First-principles data

## hafnium germanate (space group I4$_{1}$md, No. 109), same cell size and shape as HfTiO$_{4}$
DFT (PBE) results
average nearest-neighbour interatomic distance: 1.949 angstrom
mean bond length between the Ge site and its 6 nearest neighbours: 1.980 angstrom

## alpha-trilithium hexahydroaluminate, uniaxial strain ∥ [0001]: +2%
HSE06@PBE results
calculated minimum direct band gap: 4.863 eV

## NaK$_{4}$Cl$_{5}$ (space group I4/mmm, No. 139), at p = 4 GPa
DFT (PBE) results
enthalpy relative to the I4/m phase: 7.890 meV atom⁻¹

## lanthanum copper oxyselenide (space group P4/nmm, No. 129)
DFT (PBEsol) results
minimum optical phonon frequency ω$_{min}$ at the Γ point (imaginary modes negative): 57.45 cm⁻¹
mean electronic dielectric constant ε$_{∞}$: 8.373
zero-frequency electronic refractive index (directional average): 2.894

## HfZr2NbO8 (space group P-4m2), -1.5% biaxial strain in the (110) plane
DFT (PBEsol) results
unit cell dimension a: 3.552 angstrom
length of lattice vector c: 10.07 angstrom
calculated density: 7.610 g/cm^3
average nearest-neighbour interatomic distance: 2.063 angstrom
min. Zr–1NN distance: 2.072 angstrom
maximum first-shell Zr–neighbour separation r$_{max}$: 2.074 angstrom

## face-centered cubic elemental cadmium
DFT-LDA results
density of electronic states g(E) within roughly 0.2 eV on either side of the Fermi level: 0.364 states/eV per atom

## Ge$_{9}$Si (space group R3m, No. 160), -1% equibiaxial strain in (0001)
GFN1-xTB (tight binding) results
strain energy: 2.159 meV atom⁻¹
mean in-plane stress σ$_{∥}$ (positive = tensile): -1.456 GPa

## NbAlP$_{2}$Cl$_{2}$ (space group P2/m, No. 10)
rev-vdW-DF2 results
calculated band-gap energy: 0.0 eV

## Al$_{4}$Ni$_{3}$Pt (space group P4/mmm, No. 123), +0.8% equibiaxial strain in (001)
DFT (PBE) results
calculated band-gap energy: 0.0 eV

## elemental ruthenium (space group P6$_{3}$/mmc, No. 194)
MACE-MPA-0 (machine-learned potential) results
remark: without LO-TO splitting
highest Γ-point phonon frequency: 207 cm⁻¹

## Na2WO4 (space group Fd-3m), +2.4% biaxial strain in the (001) plane, other dimensions held
DFT-LDA results
hole conductivity effective mass (directional harmonic mean): 4.213 m₀

## CoFeLa$_{2}$Si$_{2}$ (space group P-4m2, No. 115), (001) plane strained biaxially by -2.25%, remaining dimensions unchanged
DFT (PBE) results
remark: doubtful: the average over energy may be far from the value at the Fermi level itself, and can even change the other way
density of electronic states g(E) within roughly 0.2 eV on either side of the Fermi level: 0.467 states/eV per atom

## LaH$_{2}$F (space group P6/mmm, No. 191), uniaxial strain ∥ [11-20]: -1%
DFT (PBEsol) results
strain energy: 0.644 meV atom⁻¹
uniaxial stress (tension positive): -1.000 GPa

## FeNi (space group Pm-3m, No. 221)
DFT (PBE) results
E$_{form}$: 0.1 eV atom⁻¹

## Sn$_{2}$PbSe$_{3}$ (space group P-3m1, No. 164), uniaxial strain ∥ [0001]: -1.5%
DFT (PBEsol) results
V/N: 27 Å³ per atom

## zirconium(III) nitride (space group P6$_{3}$/mmc, No. 194), -1.5% equibiaxial strain in (0001)
optB88-vdW results
calculated band-gap energy: 0.0 eV
measured: unstrained ZrN (NaCl type, Fm-3m): band gap 0 eV (a metal, no gap)

## SnGeS$_{2}$, nanosheet
rev-vdW-DF2 results
unit cell dimension a: 3.862 angstrom
unit cell dimension b: 4.313 angstrom
average nearest-neighbour interatomic distance: 2.500 angstrom
geometric thickness (center to center of the outermost atoms): 8.272 angstrom
min. Sn–1NN distance: 2.618 angstrom
maximum first-shell Sn–neighbour separation r$_{max}$: 2.675 angstrom

## beta-platinic oxide (space group Pnnm, No. 58)
vdW-DF-cx results
E − E$_{rutile}$: -65.07 meV atom⁻¹

## MoW (space group Ama2, No. 40), uniaxial strain ∥ [010]: -1.2%
EAM (force field) results
strain energy: 2.262 meV atom⁻¹
uniaxial stress (tension positive): -3.626 GPa

## SnZr$_{2}$Hf$_{2}$S$_{10}$ (space group R-3m, No. 166)
MACE-MPA-0 (machine-learned potential) results
E$_{form}$: -1.1 eV atom⁻¹

## RuNiSi4 (space group R-3m)
DFT (PBEsol) results
density of electronic states g(E) within roughly 0.2 eV on either side of the Fermi level: 0.346 states/eV per atom

## Sn$_{3}$ZnO$_{4}$ (space group I4mm, No. 107)
optB88-vdW results
remark: without LO-TO splitting
highest Γ-point phonon frequency: 546 cm⁻¹

## BNT (space group P4mm, No. 99)
LAK results
calculated band-gap energy: 3.0 eV
measured: Bi0.5Na0.5TiO3 (rhombohedral perovskite, R3c): band gap 3.3 eV

## Ti9Nb (space group P-6m2), -3% uniaxial strain along [0001]
DFT (PBEsol) results
density of electronic states g(E) within roughly 0.2 eV on either side of the Fermi level: 1.280 states/eV per atom
strain energy: 7.725 meV atom⁻¹
uniaxial stress (tension positive): -4.519 GPa

## ZrTa$_{3}$C$_{4}$ (space group Cmmm, No. 65)
DFT (PBEsol) results
density of electronic states g(E) within roughly 0.2 eV on either side of the Fermi level: 0.302 states/eV per atom

## CrMoSb$_{4}$ (space group P2, No. 3)
DFT (PBE) results
min. Cr–1NN distance: 2.724 angstrom
maximum first-shell Cr–neighbour separation r$_{max}$: 2.754 angstrom

## ReWO$_{6}$ (space group P4/mmm, No. 123), at p = 6 GPa
DFT (PBE) results
V/N: 14 Å³ per atom

## half-Heusler titanium nickel stannide
SevenNet-0+D3(BJ) (machine-learned potential) results
B$_{0}$: 127 GPa
measured: bulk modulus 124.9 GPa

## B2 MgAg
DFT (PBE) results
V/N: 19 Å³ per atom
measured: volume 18.00 Å³/atom (diffraction)

## calcium carbodiimide (space group R-3m, No. 166), [0001]–[1-100] shear strain: +3%
PW91 results
electron effective mass: 0.62 m₀

## rock-salt carborundum (space group Fm-3m, No. 225)
DFT (PBE) results
remark: doubtful: it includes the strain energy of another functional's geometry
E$_{form}$: 0.5 eV atom⁻¹
measured: SiC (F-43m): formation enthalpy -73.1 kJ/mol, or -0.379 eV per atom (give or take 0.033, at 298 K)

## Au$_{6}$Fe$_{3}$Sr$_{2}$ (space group R-3c, No. 167)
DFT (PBE) results
V/N: 20 Å³ per atom